Simulation summary

When wurtzite MnTe is calculated with r²SCAN+rVV10, the spin polarisation of the current along its most favourable direction is 0.0 %, the max. AM spin splitting is 0.00 eV, the average altermagnetic (AM) splitting of opposite-spin bands is 0.000 eV and the stabilization energy of the best altermagnetic state over the best non-altermagnetic state is -29.8 meV per magnetic atom.
We ran r²SCAN on CuEuSF (P4/nmm) (remark: the magnetic order is undecided) and found that its net magnetization is 1.75 μB/atom.
Experiment gives PdS2 (Pbca) a volume of 18.99 Å³/atom (diffraction). When orthorhombic PdS2 (Pbca) is calculated with r²SCAN+rVV10, at 300 K with vibrations, the V(300 K) from r2SCAN with phonon contributions is 19.11 A^3/atom.
When CuNiGa4S8 (P-4) is calculated with r²SCAN, the volume is 20.2 A^3/atom.
We ran HSE06 on HfBi₂TeO₇ (P1) and found that its calculated Eg is 3.67 eV.
We ran r²SCAN+rVV10 on MnCu₂S₂ (P-3m1) and found that its volume is 15.1 A^3/atom.
We ran r²SCAN+U on Al₂CoNa₃O₆ (P-3m1) and found that its formation energy per atom is -2.42 eV/atom.
When InYCs₂H₆ (Fm-3m) is calculated with r²SCAN, the net magnetization is 0.00 μB/atom.
When Ir₂V (Pnma) (compare: mixture) is calculated with BEEF-vdW, the energy of formation ΔEf at the BEEF-vdW level is -0.450 eV/atom, the σ(ΔEf) over the BEEF-vdW ensemble is 0.067 eV/atom, the spread in the energy relative to the mixture of competing phases is 6 meV per atom and the fraction of the ensemble in which it is lower in energy than the mixture of competing phases is 0.0 %.
When BeFe₂V (Fm-3m) is calculated with r²SCAN, the K0 is 219 GPa.
We ran r²SCAN on Si₂BON₃ (P-62c) and found that its net magnetization is 0.00 μB/atom.
When LuAgSe2 (P-3m1) is calculated with r²SCAN, the formation energy per atom is -1.35 eV/atom.
We ran HSEsol on NbLi₃S₄ (I-43m) and found that its net magnetization is 0.00 μB/atom.
We ran GGA-PBE on ReW₂B₆ (Cmcm) (NM calculation) and found that its formation energy per atom is -0.39 eV/atom.
When Nb₆Ti₃Se (Cmcm) is calculated with r²SCAN+rVV10, the volume is 17.4 A^3/atom.
We ran HSE06 on RbIF₄ (I4/mcm) and found that its calculated direct band gap is 4.59 eV.
When Au₃BaKSb₂ (R-3m) (NM calculation) is calculated with r²SCAN+rVV10, the volumetric mass density is 7.85 g/cm3, the cohesive energy Ec is 3.49 eV/atom and the N(EF) is 0.03 per eV per atom.
In the lab, GdOF (R-3m) shows a formation enthalpy of -1201 kJ/mol (powder, 298 K, oxide melt drop solution calorimetry). When GdOF (Pnma) is calculated with r²SCAN, the formation energy per atom is -4.07 eV/atom.
When Co3TeO6 (R3) is measured, the ordered moment is 2.87 μB (for Co, 1.5 K, neutron powder diffraction). When Co₃TeO₆ (R3) is calculated with r²SCAN+U (remark: the magnetic order is undecided), the maximum on-site magnetic moment is 2.59 Bohr magnetons, the saturation magnetic polarisation Js is 0.00 T and the energy by which FM order is favored over the best competing order is -11 meV per magnetic atom.
When OsW₃ScB₅ (Cmcm) is calculated with r²SCAN, the formation energy per atom is -0.46 eV/atom.
When KC₅F₃ (P-3) is calculated with r²SCAN+rVV10, the formation energy per atom is -1.03 eV/atom.
We ran HSE06 on CuLuSrS₃ (Cmcm) and found that its calculated Eg is 2.26 eV.
Experiment gives PtF4 (Fdd2) a density of 7.08 g/cm³. We ran r²SCAN on PtF₄ (I4₁/a) (NM calculation) and found that its volumetric mass density is 7.24 g/cm3 and its cohesive energy Ec is 3.18 eV/atom.
We ran r²SCAN on RbPaSe3 (Pnma) and found that its volume is 32.8 A^3/atom.
We ran r²SCAN+U on MnNiAc₂O₆ (P-3m1) (remark: the magnetic order is undecided) and found that its net magnetization is 0.03 μB/atom.
When MnO₂ (P2/m) (transition: Curie) is calculated with r²SCAN+U fit to orders, the magnon bandwidth W from a fit to the energies of magnetic configurations is 39 meV and the spin-wave stiffness D from energy mapping is 42 meV Å².
Experimentally, NbAgO3 (Pbcm) has a volume of 12.15 Å³/atom (292 K, diffraction). When NbAgO₃ (R-3) is calculated with r²SCAN+U, the volume is 13.5 A^3/atom.
When HgRaSe₂ (Amm2) is calculated with HSE06, the calculated Eg is 1.93 eV.
We ran r²SCAN on L10 PtCr and found that its volume is 14.3 A^3/atom.
In experiments on CaCO3 (R-3c), the formation enthalpy is -1207.6 kJ/mol, or -2.5032 eV/atom (298 K). We ran r²SCAN on CaCO₃ (P2₁3) and found that its formation energy per atom is -2.38 eV/atom.
Experiment gives CrNaSi2O6 (C2/c) a bulk modulus of 127.5 GPa (single crystal, single-crystal X-ray P-V data to 9.28 GPa). We ran r²SCAN+rVV10 on CrNaSi₂O₆ (C2/c) and found that its K0 is 135 GPa.
When zinc-blende HgSe is calculated with r²SCAN+rVV10, the net magnetization is 0.00 μB/atom.